First-principles data

ScZrAl4 (F-43m) by r2SCAN+SOC → DOS near E_F (about ±0.2 eV) 0.361 states/eV per atom
Sc6CoO12 (R-3) by r2SCAN meta-GGA → DOS near E_F (about ±0.4 eV) 0.368 states/eV per atom, spin polarisation near the Fermi level -68.17 %, largest on-site spin moment 1.804 Bohr magnetons
AlScN2 (C2/m), under biaxial strain of +1.5% in the (100) plane by r2SCAN meta-GGA → energy relative to the unstrained structure 7.656 meV/atom, mean biaxial stress (tension positive) 7.998 GPa
SnHfO3 (R3m) by SevenNet-l3i5 (machine-learned potential) → formation energy from the elements -2.54 eV atom⁻¹
PdNiGe2Si2 (R-3m) by SevenNet-0 (machine-learned potential) (remark: doubtful: it relaxed to a cell whose proportions differ from the given one's by over 8%) → formation energy from the elements -0.27 eV atom⁻¹
V5Cu (Cmmm) by optB88-vdW → formation energy from the elements 0.08 eV atom⁻¹
Ni3Sn4 (C2/m), external pressure of 5 GPa by r2SCAN meta-GGA (remark: without LO-TO splitting) → maximum zone-center phonon frequency (no LO-TO splitting) 262 cm^-1
B4AlSb3As2 (Imm2), +2.25% uniaxial strain along [001], other dimensions held by DFT (PBEsol) → DOS near E_F (about ±0.2 eV) 0.101 states/eV per atom, energy relative to the unstrained structure 4.507 meV/atom, uniaxial stress (tension positive) 3.587 GPa
A15 V3Ir (Pm-3n), -3% uniaxial strain along [001] by HSE06 hybrid DFT → DOS near E_F (about ±0.2 eV) 0.344 states/eV per atom, energy relative to the unstrained structure 18.10 meV/atom, uniaxial stress (tension positive) -14.88 GPa
Mg4TaNbN6 (C2) by PET-OMat-S (machine-learned potential) → average volume per atom 12.6 Å3/atom
CaYIrRh3 (R3m), sheared by +1.2% between the [0001] and [1-100] axes by r2SCAN meta-GGA (remark: without LO-TO splitting) → maximum zone-center phonon frequency (no LO-TO splitting) 255 cm^-1
PtNO2F6 (Cmmm), external pressure of 2 GPa by r2SCAN+D3(BJ) → average volume per atom 11.9 Å3/atom
SrPb5Te6 (C2/m) by HSE06 hybrid DFT → calculated band gap 1.55 eV
BeHgZnS3 (Imm2), under biaxial strain of +1.5% in the (100) plane by r2SCAN meta-GGA → distance from Hg to its farthest first-shell neighbor 2.557 Å, ε_⊥ (normal to the (100) plane) -1.124 %
KInSe (Cmcm) by OFR2 → average volume per atom 28.0 Å3/atom
SrAgO2 (P4/mmm), uniaxial strain ε = +1.6% along [001] by r2SCAN+D4 → average volume per atom 14.9 Å3/atom
WPt8 (I4/mmm) by EAM (force field) → bulk modulus B_0 247 GPa
2H-tungsten diselenide (P63/mmc) by rVV10 (remark: without LO-TO splitting) → maximum zone-center phonon frequency (no LO-TO splitting) 289 cm^-1; vs experiment: highest zone-centre phonon 310 cm⁻¹ (resonant Raman scattering)
D022 VNi3, under biaxial strain of +1.5% in the (001) plane by PET-OMAD-S (machine-learned potential) → energy relative to the unstrained structure 4.450 meV/atom, mean biaxial stress (tension positive) 4.310 GPa
LaHfAs (P4/nmm) by HSE06 hybrid DFT (remark: without LO-TO splitting) → maximum zone-center phonon frequency (no LO-TO splitting) 187 cm^-1
CsRb2Ir3S6 (Cm), +2% biaxial strain in the (001) plane by HSE06 hybrid DFT → distance from Ir to its farthest first-shell neighbor 2.446 Å, ε_⊥ (normal to the (001) plane) -1.354 %
Li2BaCaSbAs (C2/m) by HSE06 hybrid DFT → average bond length from As to its 3 closest atoms 2.671 Å, average bond length from Sb to its 3 closest atoms 2.785 Å
W3Co (Pm-3n) by MS1 → DOS near E_F (about ±0.4 eV) 0.815 states/eV per atom, spin polarisation near the Fermi level -16.69 %, largest on-site spin moment 1.457 Bohr magnetons
Pt2CuAl (P4/mmm) by optB88-vdW → minimum optical phonon frequency ω_min at the Γ point (imaginary modes negative) 95.34 cm^-1